First-principles data

## CaVSiO<sub>5</sub> in C2/c, monoclinic
r2SCAN+U results
formation energy: -3.06 eV/atom

## Ca<sub>3</sub>PN in Pm-3m, cubic
DFT-r2SCAN results
volume: 20.8 Å³/atom
experiment: volume 21.16 Å³/atom (diffraction)

## B2 TiCo in Pm-3m, wavelength: 633, thickness: 10
r2SCAN, from the optical spectrum results
plasma energy of the free electrons: 4.73 eV

## Zr<sub>2</sub>RuPtSb<sub>2</sub> in I-42d, tetragonal
DFT-HSE06 results
calculated band gap: 1.68 eV

## ScNi4Al in F-43m
DFT-r2SCAN results
shear modulus: 68.1 GPa
Young's modulus: 181 GPa

## LaThBi in I4/mmm, tetragonal
r2SCAN+rVV10 results
volume: 33.0 Å³/atom

## SrRh<sub>4</sub>Si<sub>4</sub> in P4<sub>2</sub>/nmc, tetragonal
DFT-r2SCAN results
density: 7.11 g/cm³
energy above competing phases: 96 meV/atom
cohesive energy: 5.52 eV/atom
states at Fermi level: 0.43 per eV per atom

## LaVO3(TeO3) in P21, no spin
r2SCAN+rVV10 results
density: 5.20 g/cm³
cohesive energy: 5.66 eV/atom